monoclinic TeSe2 [C2], +1.6% uniaxial strain parallel to [010] by optB86b-vdW (remark: doubtful: it relaxed to a cell whose proportions differ from the given one's by over 8%) -> volume per atom 27.6 A^3/atom
monoclinic Be2Zn2TeSe3 [Pm], biaxial ε_∥ = -1%, (100) plane by optB88-vdW -> volume per atom 21.3 A^3/atom
LaInCN2O2 [P3m1] by LDA -> volume per atom 14.2 A^3/atom
orthorhombic lanthanum lutetium oxide (LaLu3O6) [Pmn21] by r2SCAN -> volume per atom 12.9 A^3/atom
tetragonal intermetallic Ti2MoCu [P4/mmm] by EAM (force field) (remark: doubtful: it relaxed to a cell whose proportions differ from the given one's by over 8%) -> volume per atom 15.8 A^3/atom
trigonal strontium titanium zirconium oxide (Sr3Ti2ZrO9) [P-3m1] by rigid-ion Morse (force field) -> volume per atom 12.8 A^3/atom
monoclinic Sn2Ge3S2Te3 [Cm], -1% uniaxial strain parallel to [100] by r2SCAN -> volume per atom 27.2 A^3/atom
hexagonal Ba3B2Ti3O12 [P-62m] by SevenNet-0 (machine-learned potential) -> volume per atom 13.2 A^3/atom; vs lab value: volume = 13.03 Å³/atom (diffraction)
trigonal RbCu3OSe [P3m1] by MACE-MPA-0 (machine-learned potential) -> volume per atom 23.8 A^3/atom
monoclinic sodium gold copper selenide (Na2AuCuSe2) [C2/m] by r2SCAN -> volume per atom 25.3 A^3/atom
tetragonal intermetallic WPdNi2 [I-4m2] by EAM (force field) -> volume per atom 13.3 A^3/atom
HfTiRh6 [P4/mmm] by r2SCAN -> volume per atom 14.5 A^3/atom